Calculated properties

La2YMn4Sn4 [Immm, No. 71], at 6 GPa / HISS (remark: not the ground state) / net magnetization 1.58 μ_B/atom
monoclinic nickel(II) tungstate, spin-parallel state / DFT (LDA) / net magnetization 0.33 μ_B/atom
RuPtCoAl3 [P4mm], +3% biaxial strain in the (001) plane / DFT (r2SCAN) / net magnetization 0.08 μ_B/atom
Co2PdCu2 [C2/m], spins 120° spiral / DFT (PBEsol) / net magnetization 0.00 μ_B/atom
NbTa$_{2}$Fe$_{3}$ [P4/mmm, no. 123] / hybrid DFT (HSE06) / net magnetization 0.63 μ_B/atom
MnGe$_{2}$O$_{5}$ [P$\bar{1}$, no. 2], at the lattice parameters of HgGe$_{2}$O$_{5}$ / SCAN / net magnetization 0.62 μ_B/atom
EuHg$_{2}$ [P6/mmm, no. 191] / DFT (r2SCAN) / net magnetization 2.34 μ_B/atom
uranium diantimonide [P4/nmm, no. 129] / HSE12 (remark: not the ground state) / net magnetization 0.68 μ_B/atom
Sc2HfTiRu2Co2 [P4mm], +3.38% shear strain between [001] and [110] / DFT (PBEsol) / net magnetization 0.00 μ_B/atom
La$_{2}$FeAlO$_{6}$ [C2/m, no. 12], +1% (001) biaxial strain / DFT (r2SCAN) / net magnetization 0.50 μ_B/atom
Mg2FeO4 [Cmmm], spins parallel / HSEsol / net magnetization 0.29 μ_B/atom
Heusler NbCo2Al [Fm-3m], at 2 GPa / PBEsol+SOC (remark: doubtful: the smearing may have much effect on the result) / net magnetization 0.49 μ_B/atom [observed: NbCo2Al (Fm-3m) at ambient pressure: saturation moment per atom 0.338 μB (at 4.2 or 5 K)]
MgCoFe$_{2}$B [P4/mmm, no. 123] / SCAN / net magnetization 1.17 μ_B/atom
LaCrC2 [Amm2], at 8 GPa / rSCAN / net magnetization 0.42 μ_B/atom
strontium nickel tungstate [I4/m, no. 87], uniaxial strain ∥ [001]: +2%, transverse dimensions constant / DFT (r2SCAN) / net magnetization 0.20 μ_B/atom
Fe2Ni3Cu [P4/mmm], -1.5% biaxial strain in the (110) plane / DFT (PBEsol) / net magnetization 1.10 μ_B/atom
MnFeIr$_{2}$Co$_{2}$In$_{2}$ [P$\bar{4}$m2, no. 115], P$\bar{4}$m2 atomic arrangement with 100% mixed pairs / DFT (PBEsol) / net magnetization 1.16 μ_B/atom
RuCo4Ga3 [P4/mmm] / DFT (LDA) (remark: doubtful) / net magnetization 0.09 μ_B/atom
MnNi$_{5}$Al [P4/mmm, no. 123] / DFT (PBEsol) (remark: not the ground state) / net magnetization 0.00 μ_B/atom
MnAg$_{3}$ [I4/mmm, no. 139], at the lattice parameters of MnPd$_{3}$ / hybrid DFT (HSE06) / net magnetization 1.13 μ_B/atom
LiFeHfSnO$_{6}$ [R3, no. 146] / DFT (r2SCAN) (remark: not the ground state) / net magnetization 0.50 μ_B/atom
cesium manganese tribromide [Pm$\bar{3}$m, no. 221], at the lattice parameters of CsMnCl$_{3}$ / DFT (r2SCAN) / net magnetization 0.00 μ_B/atom
Co$_{4}$PtNi$_{4}$ [I4/mmm, no. 139], under uniaxial strain of -1.2% in the [100] direction / DFT (r2SCAN) / net magnetization 1.18 μ_B/atom
L12-ordered CoPt$_{3}$, up-up-down-down magnetic structure / MS0 / net magnetization 0.00 μ_B/atom [observed: Co0.25Pt0.75 (Pm-3m): saturation moment per atom 0.61 μB]